Calculated properties

When rhombohedral Hf3 N5 V2 [R$\bar{3}$m, no. 166] is calculated with PBE, the net moment is 0.14 μB/atom. When double perovskite LiLa$_2$TaO$_6$ (-2% (001) biaxial strain) is calculated with PET-MAD-S 1.6 (machine-learned potential), the energy relative to the unstrained cell is 5.193 meV/atom and the mean in-plane stress, positive in tension is -3.406 GPa. We ran MACE-MPA-0+D3(BJ) (machine-learned potential) on monoclinic Pt1 S4 Zr1 [P2/m, no. 10] and found that its volume is 20.3 Å³/atom. When SnSiGe2 [P-4m2] (+3.6% uniaxial strain along [001]) is calculated with PBE, the lowest optical phonon at the zone centre (negative if imaginary) is 47.77 cm⁻¹. We ran PBE on tetragonal Br1 Na2 P1 Tl2 [P4mm, no. 99] and found that its density is 5.172 g/cm³, its mean distance to the nearest neighbour is 2.913 Å, its lattice constant a is 4.942 Å, its lattice constant c is 7.435 Å and its mean distance from the Tl site to its first shell of neighbours is 3.763 Å. When trigonal Al3 As1 P2 [P$\bar{3}$m1, no. 164] is calculated with r²SCAN, the density of states within about 0.2 eV of the Fermi level is 0.250 states/eV per atom. When Heusler MnCo$_2$Ga [Fm$\bar{3}$m, no. 225] is calculated with PBE, the volume is 11.7 Å³/atom. We ran PBEsol on hexagonal As1 Hf2 P1 Ru2 [P$\bar{6}$, no. 174] and found that its energy of formation is -0.98 eV/atom. We ran r²SCAN on trigonal C4 Nb3 Zr3 [P3m1, no. 156] and found that its energy of formation is -0.64 eV/atom. We ran optB88-vdW on rhombohedral cadmium iodide [R$\bar{3}$m, no. 166] and found that its bulk modulus is 18 GPa. In experiments on CdI2 (CdI2 type, P-3m1), the bulk modulus is 18.04 GPa (298 K, isothermal, Hill average of single-crystal elastic constants, Brillouin scattering). We ran r²SCAN on monoclinic Cr3 O7 Pb1 [P2$_1$/m, no. 11] and found that its net moment is 0.55 μB/atom. When pyrochlore lanthanum dititanate [Fd$\bar{3}$m, no. 227] (+1.5% strain applied along the [110] axis) is calculated with PET-OMAD-S (machine-learned potential), the volume is 12.9 Å³/atom. In the lab, unstrained La2Ti2O7 (P21) shows a volume of 12.65 Å³/atom (diffraction). When Nb2AsP [Imm2] is calculated with PBEsol (remark: doubtful), the density of states within about 0.2 eV of the Fermi level is 0.172 states/eV per atom. We ran GW (G0W0 from PBEsol) on orthorhombic Al1 In1 P1 Sb1 [Pmm2, no. 25] and found that its calculated smallest direct gap is 0.768 eV. When orthorhombic As2 Ga2 In3 P3 [Imm2, no. 44] is calculated with HSE06@PBE, the calculated smallest direct gap is 0.765 eV. When tetragonal Mo2 Ta2 W1 [I4mm, no. 107] is calculated with PBEsol, the volume is 16.1 Å³/atom.